DFT results

Task: estimate the DFT (PBE) result for 3C-SiC (P = 10 GPa) (remark: without LO-TO splitting).
Answer: highest optical phonon frequency at Γ 830 cm-1
In experiments on SiC (3C (zinc blende), F-43m) at ambient pressure, the highest zone-centre phonon is 797.5 cm⁻¹ (292 K, FTIR reflectance).

Task: estimate the PET-OMAD-S (machine-learned potential) result for Be in P63/mmc (remark: without LO-TO splitting).
Answer: highest optical phonon frequency at Γ 702 cm-1

Q: What does PET-OMAD-S (machine-learned potential) give for wurtzite InP (remark: without LO-TO splitting)?
A: The highest optical phonon frequency at Γ is 320 cm-1.
In the lab, InP (zinc blende (B3), F-43m) shows a highest zone-centre phonon of 306.9 cm⁻¹ (confocal micro-Raman).

Q: What does DFT (PBEsol) give for tetragonal ordered AlP$_{0.25}$As$_{0.75}$ in I$\bar{4}$2m, No. 121 (remark: without LO-TO splitting)?
A: The highest optical phonon frequency at Γ is 403 cm-1.

Task: estimate the DFT (PBEsol) result for fluorite-type AuGa$_{2}$ (P = 2.5 GPa) (remark: without LO-TO splitting).
Answer: highest optical phonon frequency at Γ 159 cm-1

Task: estimate the PET-OMat-S (machine-learned potential) result for cubic HfZn$_{3}$ in Fm$\bar{3}$m, No. 225 (remark: without LO-TO splitting).
Answer: highest optical phonon frequency at Γ 175 cm-1

Q: What does PET-MAD-S 1.6 (machine-learned potential) give for tetragonal SnZnSe$_{2}$ in P$\bar{4}$m2, No. 115 (remark: without LO-TO splitting)?
A: The highest optical phonon frequency at Γ is 175 cm-1.

Q: What does DFT (PBEsol) give for ScGaAl2N4 in P4mm (remark: without LO-TO splitting)?
A: The highest optical phonon frequency at Γ is 742 cm-1.

Q: What does PET-OMat-S (machine-learned potential) give for purple gold (AuAl$_{2}$) (+1.6% (110) biaxial strain, out-of-plane dimension fixed) (remark: without LO-TO splitting)?
A: The highest optical phonon frequency at Γ is 222 cm-1.

Q: What does DFT (PBEsol) give for cubic ordered Nb$_{0.5}$Ta$_{0.5}$Mo in Fm$\bar{3}$m, No. 225 (remark: without LO-TO splitting)?
A: The highest optical phonon frequency at Γ is 250 cm-1.

Task: estimate the DFT (PBEsol) result for antifluorite Rb2S in Fm-3m (remark: without LO-TO splitting).
Answer: highest optical phonon frequency at Γ 146 cm-1

Q: What does DFT (PBEsol) give for trigonal Ga$_{3}$Ni$_{2}$ in P$\bar{3}$m1, No. 164 (remark: without LO-TO splitting)?
A: The highest optical phonon frequency at Γ is 270 cm-1.

Task: estimate the DFT (PBEsol) result for hcp Hf in P63/mmc (at 3 GPa) (remark: without LO-TO splitting).
Answer: highest optical phonon frequency at Γ 115 cm-1

Task: estimate the GFN1-xTB (tight binding) result for orthorhombic ordered Si$_{0.5}$Ge$_{0.25}$Sn$_{0.25}$ in Pmm2, No. 25 (+1.5% (001) biaxial strain) (remark: without LO-TO splitting).
Answer: highest optical phonon frequency at Γ 446 cm-1

Q: What does DFT (PBEsol) give for HfZrN2 in P4/nmm (remark: without LO-TO splitting)?
A: The highest optical phonon frequency at Γ is 532 cm-1.

Task: estimate the WC result for zinc-blende AlP (-0.8% (110) biaxial strain) (remark: without LO-TO splitting).
Answer: highest optical phonon frequency at Γ 442 cm-1
Experiment gives unstrained AlP (sphalerite, F-43m) a zone-centre TO phonon of 439 cm⁻¹ (298 K).

Task: estimate the DFT (PBEsol) result for cubic Sc$_{3}$BTl in Pm$\bar{3}$m, No. 221 (remark: without LO-TO splitting).
Answer: highest optical phonon frequency at Γ 463 cm-1

Task: estimate the DFT (PBEsol) result for cubic Ca$_{2}$Pb in Fm$\bar{3}$m, No. 225 (remark: without LO-TO splitting).
Answer: highest optical phonon frequency at Γ 169 cm-1

Q: What does DFT (PBEsol) give for LuPd2Sn in Fm-3m (remark: without LO-TO splitting)?
A: The highest optical phonon frequency at Γ is 138 cm-1.

Task: estimate the DFT (PBEsol) result for NiAs-type ScTe (-2.4% strain applied along the [0001] axis) (remark: without LO-TO splitting).
Answer: highest optical phonon frequency at Γ 230 cm-1

Q: What does DFT (PBEsol) give for cubic Laves phase SrPd$_{2}$ (remark: without LO-TO splitting)?
A: The highest optical phonon frequency at Γ is 227 cm-1.

Q: What does DFT (PBEsol) give for rocksaline MgMoN$_{2}$ (remark: without LO-TO splitting)?
A: The highest optical phonon frequency at Γ is 781 cm-1.

Q: What does DFT (r2SCAN) give for rock-salt LaAs in Fm-3m (remark: without LO-TO splitting)?
A: The highest optical phonon frequency at Γ is 121 cm-1.

Task: estimate the DFT (PBEsol) result for tetragonal TiMoCu$_{2}$ in P4mm, No. 99 (remark: without LO-TO splitting).
Answer: highest optical phonon frequency at Γ 245 cm-1

Q: What does DFT (PBE) give for BPSe4 in I-4 (remark: without LO-TO splitting)?
A: The highest optical phonon frequency at Γ is 580 cm-1.

Q: What does DFT (PBEsol) give for zinc-blende ZnS (+1.5% strain applied along the [001] axis) (remark: without LO-TO splitting)?
A: The highest optical phonon frequency at Γ is 280 cm-1.
Experiment gives unstrained ZnS (F-43m) a highest zone-centre phonon of 277.5 cm⁻¹ (16 K, Raman scattering).

Q: What does DFT (PBEsol) give for cubic SrCl$_{2}$ (remark: without LO-TO splitting)?
A: The highest optical phonon frequency at Γ is 182 cm-1.

Q: What does DFT (PBEsol) give for orthorhombic VW$_{2}$MoC$_{4}$ in Pmm2, No. 25 (remark: without LO-TO splitting)?
A: The highest optical phonon frequency at Γ is 759 cm-1.

Q: What does optB88-vdW give for B2 RhY in Pm$\bar{3}$m, No. 221 (remark: without LO-TO splitting)?
A: The highest optical phonon frequency at Γ is 139 cm-1.

Task: estimate the PET-OMAD-S (machine-learned potential) result for HgMg2S3 in P3m1 (remark: without LO-TO splitting).
Answer: highest optical phonon frequency at Γ 360 cm-1

Task: estimate the DFT (PBEsol) result for alpha-CsCl (P = 3 GPa) (remark: without LO-TO splitting).
Answer: highest optical phonon frequency at Γ 130 cm-1
In the lab, CsCl (Pm-3m) shows a highest zone-centre phonon of 101 cm⁻¹ (film, far-infrared transmission).

Q: What does PET-OMat-S (machine-learned potential) give for hexagonal TiMoN$_{2}$ in P6$_{3}$/mmc, No. 194 (remark: without LO-TO splitting)?
A: The highest optical phonon frequency at Γ is 604 cm-1.